First-principles data

monoclinic Cu7Sb (No. 11) | r2SCAN | formation energy: 0.1 eV per atom
TiMoTc (Cmcm) | r²SCAN+rVV10 | formation energy: -0.4 eV per atom
orthorhombic ScPtSi (No. 62) | PBEsol | formation energy: -1.2 eV per atom
B2 ScPt (No. 221) | r²SCAN+rVV10 | formation energy: -1.3 eV per atom [experimental value: formation enthalpy -209.6 kJ/mol]
Na15Sn4 (I-43d) | r2SCAN | formation energy: -0.2 eV per atom
triclinic BaCa2Si3O9 (No. 2) | HSE06 | formation energy: -3.1 eV per atom
TiV2N (P4/nmm) | r2SCAN | formation energy: -1.0 eV per atom
Hg15Cd16RuO16Se16 (P1) | r2SCAN | formation energy: -0.6 eV per atom